PBEsol run on Ba2Au5BiSb2 [P-4m2] finished: D(E) averaged from about 0.2 eV below to about 0.2 eV above E_F = 0.413 states/eV per atom
r²SCAN+rVV10 run on Ge2H12B2N2 [P21/c], at 1 GPa finished: reciprocal of the direction-averaged inverse hole effective mass = 1.323 m0
r²SCAN run on PuRh2Si2 [I4/mmm], +3% biaxial strain in the (100) plane, other dimensions held (remark: not the ground state) finished: D(E) averaged from about 0.2 eV below to about 0.2 eV above E_F = 0.742 states/eV per atom, spin polarization ratio near the Fermi energy = 48.97 %, largest atomic spin magnetic moment = 5.172 μB, ΔE vs. the undeformed cell = 21.82 meV/atom, average in-plane stress (σ_xx + σ_yy)/2 (tensile > 0) = 7.907 GPa
HSE06 run on RhCu₁₁ [C2/m] finished: formation enthalpy = 0.00 eV/atom
GAM run on hafnium silicate [I4₁/amd], uniaxial strain ∥ [001]: -0.5% finished: computed band gap = 5.26 eV [measured: unstrained HfSiO4 (amorphous): band gap = 6.0 eV]
GAM run on Mg2PN3 [Cmc21] finished: volume per atom = 11.0 Å^3/atom [measured: volume = 10.87 Å³/atom (diffraction)]
PBEsol run on Sc₃GaAl₂N₆ [Cm], uniaxial strain ∥ [001]: -1.6% finished: electron band mass = 0.72 m0
PET-OMat-S (machine-learned potential) run on TaNbB₄ [Cmmm] finished: formation enthalpy = -0.67 eV/atom
r²SCAN run on Cd₄SeSPo₂ [Aem2] (remark: doubtful: the gap is so narrow that the bands may be inverted) finished: electron band mass = 0.04 m0
r²SCAN+rVV10 run on FrRb₂TaTe₄ [P4̄2c], P222 chemical order, 33% hetero-pairs finished: computed band gap = 1.69 eV
GW (G₀W₀@PBE) run on silver tetrachloroaurate [C2/m], uniaxial strain ∥ [001]: +3% finished: computed band gap = 2.58 eV
r²SCAN run on OsBi₆O₁₂ [R3̄] finished: formation enthalpy = -1.25 eV/atom
SevenNet-l3i5 (machine-learned potential) run on TaNb₃N₄ [P2₁/m] finished: lowest Γ-point phonon frequency excluding acoustic modes (imaginary reported as negative) = 43.80 cm⁻¹
HSE06+D3(BJ) run on TaNb₂S₃Se₃ [P3m1] finished: D(E) averaged from about 0.2 eV below to about 0.2 eV above E_F = 0.454 states/eV per atom
WC run on FeRh₂Al₃ [P4/mmm], +5.4% shear, axes [100] and [001] finished: D(E) averaged from about 0.2 eV below to about 0.2 eV above E_F = 0.516 states/eV per atom
vdW-DF2 run on MnRu₂PtNi₄ [P4/mmm] finished: total magnetic moment per atom = 0.23 Bohr magnetons per atom